PET-MAD-S 1.6 (machine-learned potential) predicts that YRh2NiB (P4/mmm, no. 123) (under uniaxial strain of -1% in the [100] direction) has a volume of 14.0 Å³/atom.
PBEsol gives Zr2AgCu (P4mm) a volume of 18.1 Å³/atom.
r2SCAN predicts that NaCu2PSe4 (I-42m, no. 121) has a volume of 22.4 Å³/atom.
rVV10 predicts that Al2InGaTe2SeS (Cm) has a volume of 29.7 Å³/atom.
HSE06 predicts that Sr2NH (R3m, no. 160) has a volume of 20.0 Å³/atom.
PBEsol predicts that LaLi4In (Cmmm, no. 65) has a volume of 21.8 Å³/atom.
r2SCAN predicts that ordered ScSe0.5Te0.5 (R-3m, no. 166) has a volume of 22.8 Å³/atom.
PET-OMat-S (machine-learned potential) predicts that AgIn3As2Te2 (P-4m2, no. 115) has a volume of 32.2 Å³/atom.
optB88-vdW gives ordered Sr2In0.5Ga2.5Si (Imm2, no. 44) a volume of 26.3 Å³/atom.
r2SCAN predicts that YAgO2 (P63/mmc, no. 194) has a volume of 16.5 Å³/atom.
PBEsol gives Mo2RhAl (P4/mmm, no. 123) a volume of 14.5 Å³/atom.
r2SCAN predicts that HfV3O8 (Immm, no. 71) has a volume of 10.4 Å³/atom.
HSE06 predicts that Li6YLuBi4 (C2/m, no. 12) has a volume of 22.3 Å³/atom.
PBEsol gives WPt5 (P-62m) (+2% uniaxial strain along [1-100]) a volume of 15.1 Å³/atom.
Measurements on unstrained Bi2Se3 (R-3m) find a volume of 28.38 Å³/atom (diffraction). r²SCANh+SOC gives Bi2Se3 (P21/m) (-4.5% biaxial strain in the (100) plane) a volume of 32.3 Å³/atom.
vdW-DF-cx predicts that Mo2IrCuAl2 (F222) has a volume of 14.9 Å³/atom.
r2SCAN gives ordered Sn0.5Ge0.5O2 (Pmn21, no. 31) a volume of 10.7 Å³/atom.
HISS gives Ir5Al4Ge (P4/mmm, no. 123) (under uniaxial strain of +2% in the [110] direction) a volume of 13.5 Å³/atom.
r²SCAN+D3(BJ) predicts that ordered ZrS0.5Se0.5Te (Pm, no. 6) has a volume of 27.6 Å³/atom.
MACE-MPA-0 (machine-learned potential) predicts that La6As2SbBiP2 (C2/m) has a volume of 31.2 Å³/atom.
When LiCrO2 (R-3m) is measured, the volume is 8.76 Å³/atom (diffraction). r2SCAN gives LiCrO2 (Cmcm) a volume of 8.9 Å³/atom.
LDA predicts that RbHCl2 (I4/mcm, no. 140) has a volume of 23.7 Å³/atom.
SCAN predicts that Mg3Se2Te (I-4m2) has a volume of 28.5 Å³/atom.
r²SCAN+rVV10 predicts that La3CuSnSe7 (P63, no. 173) has a volume of 26.2 Å³/atom.
Experiment gives NbAs (I41md) a volume of 17.39 Å³/atom (diffraction). HISS+SOC predicts that NbAs (I41md, no. 109) has a volume of 17.1 Å³/atom.
When Ba2SnS4 (Pna21) is measured, the volume is 29.54 Å³/atom (diffraction). MACE-MPA-0 (machine-learned potential) predicts that Ba2SnS4 (Ama2, no. 40) has a volume of 31.5 Å³/atom.
PBEsol predicts that ordered HfPtSTe2.5Se0.5 (Cm, no. 8) has a volume of 24.1 Å³/atom.
WC predicts that ordered Si0.5Sn0.5 (P-6m2, no. 187) has a volume of 26.8 Å³/atom.
PBEsol predicts that cubic MgZrF6 has a volume of 15.9 Å³/atom.
WC gives NaAlSe2S (Cm, no. 8) a volume of 23.2 Å³/atom.
r2SCAN predicts that FrAu2CuSe2 (C2/m) (+2% uniaxial strain along [010]) has a volume of 32.5 Å³/atom.
When unstrained YN (Fm-3m) is measured, the volume is 14.50 Å³/atom (diffraction). HSE06 predicts that rock-salt YN (Fm-3m) (+1.5% uniaxial strain along [001]) has a volume of 14.7 Å³/atom.